{"formula": "CsCl-type iron rhodium", "xc": "GGA-PBE", "electronic density of states near the Fermi level (within about 0.2 eV) [states/eV per atom]": 1.026, "average Fermi velocity [10⁵ m/s]": 3.032, "near-EF spin polarization [%]": -80.91, "modulus of rigidity (Hill average) [GPa]": 77.21, "Young's modulus (Voigt–Reuss–Hill average) [GPa]": 205.1, "C11 [GPa]": 261.2, "experimental value": "Young's modulus 170 GPa (measured Young's modulus)"}
{"formula": "rock-salt lanthanum monosulphide", "xc": "GGA-PBE", "V/N [Å³/atom]": 25.4, "experimental value": "volume 25.08 Å³/atom (diffraction)"}
{"formula": "rhombohedral Mo3Zr3Si2", "sg": "R32", "case": "under biaxial strain of +2% in the (0001) plane", "xc": "DFT-LDA", "electronic density of states near the Fermi level (within about 0.2 eV) [states/eV per atom]": 1.017}
{"formula": "Re2Si", "sg": "I4/mmm", "xc": "GGA-PBEsol", "bulk elastic modulus [GPa]": 341}
{"formula": "trigonal Al3Ga3As2PSb3", "sg": "P31m", "case": "P31m ordering, 33% unlike pairs", "xc": "GGA-PBE", "ΔHf [eV atom⁻¹]": -0.27}
{"formula": "YAu3", "sg": "Pm-3m", "xc": "PET-OMat-S (machine-learned potential)", "speed of sound (longitudinal, polycrystalline) [km/s]": 3.042, "speed of sound (shear waves, polycrystal) [km/s]": 0.900, "Debye characteristic temperature from elastic data [K]": 111.2}
{"formula": "K3ClI2", "sg": "P-3m1", "case": "+2.4% biaxial strain in the (11-20) plane, other dimensions held", "xc": "r²SCAN", "⟨dNN⟩ [Å]": 3.412, "d_min(K–first shell) [Å]": 3.278, "d_max from K to its first coordination shell [Å]": 3.576}
{"formula": "2H-carborundum", "case": "(11-20)-plane biaxial strain: +2%, cell clamped out of plane", "xc": "MEAM (force field)", "E(ε) − E(0) [meV/atom]": 14.24, "mean in-plane stress (negative in compression) [GPa]": 10.59}
{"formula": "hexagonal Hg (elemental mercury)", "sg": "P6/mmm", "xc": "GGA-PBEsol", "electronic density of states near the Fermi level (within about 0.2 eV) [states/eV per atom]": 0.194, "average Fermi velocity [10⁵ m/s]": 11.37}
{"formula": "monoclinic Pb8S3Se5", "sg": "P2/m", "xc": "GGA-PBEsol", "mass density [g/cm3]": 8.170, "⟨dNN⟩ [Å]": 2.999, "lattice parameter a [Å]": 7.374, "b lattice parameter [Å]": 4.258, "lattice constant c [Å]": 14.12, "β (conventional cell) [degrees]": 100.0}
{"formula": "tetragonal FeTiLa2O6", "sg": "P4/mmm", "xc": "GGA-PBEsol", "electronic density of states near the Fermi level (within about 0.2 eV) [states/eV per atom]": 0.319, "near-EF spin polarization [%]": -38.87, "largest atomic spin magnetic moment [μ_B]": 2.856}
{"formula": "orthorhombic FeSnGe", "sg": "Ima2", "case": "treated as non-magnetic", "xc": "DFT-LDA", "relative energy vs. the run started from ferromagnetic order [meV per Fe atom]": 168.6}